r2SCAN gives a neutral Hf vacancy defect in Mn$_3$Hf$_2$Ge (R-3m, no. 166) (24-atom cell, μ$_i$ = μ$_i$(pure element)) (remark: doubtful) an E$_f$ of 3.4 eV.
r2SCAN gives the (010) surface plane of YAsS (Pnma, no. 62) (thickness t = 3.8 Å) an EA of 4.8 eV.
HSE06 predicts that a Cr-for-In substitution in monoclinic In$_2$Ge$_2$O$_7$ (1/6 substitution) has a cell length a of 6.610 Å, a unit-cell parameter b of 8.751 Å, a length of lattice vector c of 4.915 Å, a mean dopant-site bond length (CN = 6) of 2.007 Å and an atomic volume change ΔΩ/Ω$_0$ of -2.709 %.
HSE06+D3(BJ) predicts that Mo$_2$Ti$_2$S$_7$Te (P3m1, no. 156) has a DOS within ~0.4 eV of E$_F$ of 0.208 states/eV per atom, a spin polarization near E$_F$ of 31.19 % and a largest atomic spin magnetic moment of 0.497 Bohr magnetons.
r2SCAN gives CoRhRu (I4mm, no. 107) (remark: doubtful) a magnetic moment of 0.6 μB/atom.
HSEsol gives the (11-20) surface plane of Bi$_2$Na$_3$K$_3$ (P3m1, no. 156) (thickness t = 11.3 Å) an EA of 2.7 eV.
LDA gives the (100) surface of UCuAs2 (P4/nmm) (5.9 Å film) a magnetic moment of 0.5 μB/atom.
PET-OMat-S (machine-learned potential) predicts that a Si-for-N substitution (next to 2 Ga and 2 In) in AlGa$_2$In$_2$N$_5$ (Cm, no. 8) (1/25 substitution) has an energy of substitution of 4.3 eV.
r2SCAN+D4 predicts that the (101) surface plane of BiLiF$_4$ (I4$_1$/a, no. 88) (thickness t = 9.6 Å) has a surface energy γ of 0.7 J m-2.
PBEsol predicts that the (100) surface plane of PtLa$_3$Te$_2$ (I4/mmm, no. 139) (thickness t = 8.9 Å) has a surface energy γ of 0.8 J m-2.
HSE06 gives the (110) surface plane of TaO (Pm-3m, no. 221) (thickness t = 15.8 Å) a DOS within ~0.2 eV of E$_F$ of 0.284 states/eV per atom.
HSE06+D3(BJ) gives P substituting for S (site 4 of 8) in ZrSn3S8 (P3m1) (1 in 24) a calculated widest gap in the density of states around E$_F$ of 0.932 eV, a calculated energy of the lowest unoccupied state relative to the highest occupied state of 0.932 eV, a net μ$_{spin}$ per cell of 1 Bohr magnetons and a largest atomic spin magnetic moment of 0.454 Bohr magnetons.
HISS predicts that the (11-20) surface of BaPtTeO6 (P312) (7.9 Å film) (remark: doubtful: the cells may differ in a second way, such as a distortion that only some of them made, so their differences needn't come from the stated change) has a calculated min. direct gap of 2.931 eV.
MS2 predicts that U2SO3Cl4 (R3m) (remark: doubtful: it includes the strain energy of another functional's geometry) has a ΔE$_{mix}$ vs. R-3m UO$_2$Cl$_2$ and R-3m US$_2$Cl$_2$ of 7.306 meV per atom.
r2SCAN gives a neutral Ag vacancy defect in AgLaSeTe (R-3m, no. 166) (32-atom cell, μ$_i$ = μ$_i$(pure element)) an E$_f$ of 0.8 eV.
PBEsol+DMFT gives Hf2Ni2Zn3 (C2/m) a long-time d-shell moment in the paramagnet (maximum over sites) of 0.046 Bohr magnetons, a max. d-shell μ$_{inst}$ of 0.996 Bohr magnetons and a quasiparticle mass enhancement of 1.068.
PBEsol gives BiInRb$_2$I$_6$ (R3, no. 146) a CBM effective mass of 0.20 m₀.
r2SCAN+SOC gives the (100) surface of MoAl4 (I4/m) (9.8 Å film) a DOS within ~0.2 eV of E$_F$ of 0.454 states/eV per atom.
HSE06 gives the (100) surface plane of SnSr$_2$Sb$_2$ (P4/mbm, no. 127) (thickness t = 4.1 Å) a DOS within ~0.2 eV of E$_F$ of 1.065 states/eV per atom.
r2SCAN gives Zr4Ni7PdSb4 (P-6m2) (close pair) a DOS within ~0.4 eV of E$_F$ of 0.579 states/eV per atom and an E(pair) − E(isolated defects) of 0.000 eV.
HSE12s predicts that the (110) surface plane of WTa$_3$HfC$_5$ (I4mm, no. 107) (thickness t = 8.9 Å) has an E$_{vac}$ − E$_F$ of 3.5 eV.
PBEsol predicts that a P-for-N substitution (3-fold site) in Hf$_3$N$_2$O$_3$ (Cmc2$_1$, no. 36) (1/8 substitution) has an energy of substitution of 2.7 eV.
HISS predicts that the (010) surface plane of Cu$_2$SiS$_3$ (Imm2, no. 44) (thickness t = 10.8 Å) has a calculated min. direct gap of 1.814 eV. Experiment gives bulk Cu2SiS3 (Cc) a band gap of 2.56 eV (powder).
HSE06 predicts that W substituting for Nb (site 2 of 2) in HfNb2Mo3N6 (P312) (1 in 6) has a DOS within ~0.4 eV of E$_F$ of 0.323 states/eV per atom.